Calculated properties

[isotropic Eliashberg theory in r²SCAN] TiPt₅Cd₂ (No. 123): Tc obtained from the isotropic Eliashberg equations with the r²SCAN functional = 0.0 K
[a photodiode's simulation (drift-diffusion, with HSE06's gap and AMSET on r²SCAN's bands)] MgSnAsP (Pna21), wavelength: 470, thickness: 500, diameter: 20, bias: 1.2, gap: HSE06, bands: semilocal: QE at 470 nm = 100 %, photocurrent density at saturation = 8573.3 A/cm²
[r²SCAN+rVV10 with the gap of HSE06, with independent particles] CdBe₂Te₃ (No. 136): highest principal refractive index n_max (λ → ∞) = 2.61, single-oscillator energy E0 = 5.4 eV
[r2SCAN meta-GGA] pyrite-type SiP2 (Pa-3): degree of current spin polarization (negative when minority-spin dominated) = 0.00 %, minimum directional plasma frequency = 2.81 eV, highest Drude plasma frequency along any direction = 2.81 eV, ρλ figure of merit = 39.9 10⁻¹⁶ Ω m², resistivity–mean free path product along the most favorable axis = 39.9 10⁻¹⁶ Ω m², product of bulk resistivity and mean free path along the least favourable axis = 39.9 10⁻¹⁶ Ω m²
[r²SCAN+U] NiHfO₃ (No. 161): net magnetic moment μ = 0.00 Bohr magnetons per atom
[r2SCAN meta-GGA] BaI₂ (No. 225): volume = 48.1 A^3/atom [lab value: BaI2 (Pnma): volume 42.18 Å³/atom (diffraction)]
[r²SCAN+rVV10] Li₂Sn₂S₃ (No. 166): bulk elastic modulus = 54 GPa
[r2SCAN meta-GGA] HgCd2ZnSb4 (Pc): volume = 28.2 A^3/atom
[r2SCAN meta-GGA] AlAsO4 (Cmcm): formation energy from the elements = -2.14 eV per atom [lab value: AlAsO4 (P3121): formation enthalpy -1431.1 kJ/mol (298.15 K)]
[r²SCAN+U] RhWO4 (Cmmm): modulus of rigidity (G) = 110 GPa, Young modulus = 289 GPa
[r²SCAN+rVV10] CaPbSe₂ (No. 141): volume = 27.5 A^3/atom
[r²SCAN+rVV10] Ca₂LuSnN (No. 123): bulk elastic modulus = 77 GPa
[r2SCAN meta-GGA] ScIn(PO4)2 (I-4m2): κL along the highest-κ direction at 300 K (r2SCAN, BTE) = 11.16 W/m·K
[PBE0] Ca₂SiO₃(CN₂) (No. 189) (remark: without LO-TO splitting): ω_max(Γ) = 2173 1/cm
[r²SCAN+rVV10] Pb₂SnGeTe₄ (No. 8): bulk elastic modulus = 35 GPa
[HSEsol] BeAl3As3Se (Pmn21): computed energy gap = 2.40 eV